Computed values

* brucite-type H2CdO2, ε_biax = -1% in the (0001) plane: GW (G0W0@PBE) calculated band gap 3.56 eV [measured: H2CdO2 (P-3m1): band gap = 4.45 eV (nanostructure, 40 nm, optical absorption)]